First-principles data

1. ordered InP0.5Sb0.5 (Cm, monoclinic): BLYP theoretical band gap 0.00 eV
2. GePd2SiTi2 (R3m, rhombohedral): r2SCAN meta-GGA lowest optical phonon at the zone centre (negative if imaginary) 65.44 cm⁻¹, mean electronic relative permittivity 19.54, long-wavelength refractive index (mean over directions) 4.420
3. MoSe3TeZr (P3m1, trigonal): rVV10 volume 24.8 Å³ per atom
4. MoRuTaV (P4mm, tetragonal): r2SCAN+SOC volume 15.0 Å³ per atom
5. Ru2SiZr (Fm-3m, cubic): WC theoretical smallest direct gap 0.324 eV
6. Br2Cl2Cs2Ge (I4/mmm, tetragonal): r2SCAN meta-GGA (remark: without LO-TO splitting) highest zone-center phonon 135 cm⁻¹
7. Pb2TiSe2S2 (Fmm2): r2SCAN meta-GGA theoretical band gap 1.88 eV
8. Ga3NP2 (Imm2, orthorhombic), (001)-plane biaxial strain: +1.6%, cell clamped out of plane: HSE06 hybrid DFT theoretical band gap 1.13 eV
9. Rb2K2BeAsP (R3m), -2% uniaxial strain along [11-20]: WC theoretical band gap 0.81 eV
10. CsH2Po2Rb (Amm2, orthorhombic): PET-MAD-S 1.6 (machine-learned potential) volume 35.7 Å³ per atom
11. Au2CuSbSe4 (I-42m), at 1 GPa: GGA-PBEsol (remark: without LO-TO splitting) highest zone-center phonon 206 cm⁻¹
12. Cu3RbS2 (C2/m, monoclinic): GGA-PBEsol formation energy -0.50 eV per atom
13. Cs2F6Pd (Fm-3m, cubic): AM05 volume 19.7 Å³ per atom; vs experiment: volume = 20.25 Å³/atom (diffraction)
14. Ca2ZnO3 (P-3m1): r2SCAN meta-GGA mean electronic relative permittivity 3.925, long-wavelength refractive index (mean over directions) 1.981, birefringence (extraordinary less ordinary index) -0.040
15. Pd3In2S2 (R-3m): vdW-DF3-opt1 density of states within about 0.2 eV of the Fermi level 0.430 states/eV per atom
16. Ag2PdS2 (Cmc21), on the lattice of Na2PdS2: SevenNet-l3i5 (machine-learned potential) lowest optical phonon at the zone centre (negative if imaginary) -31.38 cm⁻¹
17. CdPb3Se3Te (R3m): HISS elastic Debye temperature 119.0 K
18. NiIr7 (Fm-3m): PBEsol+SOC magnetic moment 0.22 μB per atom
19. Bi2P6Sn3 (R3m, rhombohedral): r2SCAN+SOC density of states within about 0.4 eV of the Fermi level 0.262 states/eV per atom
20. CoNi4Pd (F-43m, cubic): GGA-PBEsol (remark: without LO-TO splitting) highest zone-center phonon 449 cm⁻¹
21. AgCNO (P21/m, monoclinic), ε_biax = +2% in the (001) plane: r2SCAN+D3(BJ) lowest optical phonon at the zone centre (negative if imaginary) 34.01 cm⁻¹
22. LiFeO3 (R-3): GGA-PBEsol theoretical band gap 0.78 eV
23. Mg2PdZr (P4/mmm, tetragonal): DFT-LDA formation energy -0.31 eV per atom
24. GeSe2O6 (P21/c), +1% biaxial strain in the (100) plane: DFT-LDA theoretical band gap 3.92 eV; vs experiment: unstrained GeSe2O6 (P21/c): band gap = 5.27 eV (powder, optical diffuse reflectance)
25. Ti2W3 (R-3m, rhombohedral), ε_biax = +2% in the (0001) plane: EAM (force field) (remark: without LO-TO splitting) highest zone-center phonon 288 cm⁻¹
26. AsC2Hf4In (P-6m2, hexagonal): GGA-PBEsol formation energy -0.90 eV per atom
27. PtPd2Tl (C2/m): HSE06 hybrid DFT volume 16.5 Å³ per atom
28. MoNi2 (Fd-3m, cubic), constrained to the NbNi2 lattice: r2SCAN meta-GGA (remark: without LO-TO splitting) highest zone-center phonon 382 cm⁻¹
29. GeO4Ti (Cmmm, orthorhombic), +1.5% [001] uniaxial strain: rigid-ion Morse (force field) energy relative to the unstrained cell 2.761 meV/atom, uniaxial stress, positive in tension 5.868 GPa
30. Sc3SnC (Pm-3m): r2SCAN meta-GGA volume 18.6 Å³ per atom
31. AlCu2InS4 (I-42m, tetragonal): PET-OMAD-S (machine-learned potential) shear modulus (Hill average) 27.49 GPa, Young's modulus (Hill average) 74.00 GPa, elastic constant C11 103.1 GPa, elastic constant C12 71.85 GPa, elastic constant C13 68.72 GPa, elastic constant C33 97.70 GPa
32. cubic double perovskite strontium aluminum tantalate: GGA-PBEsol volume 11.7 Å³ per atom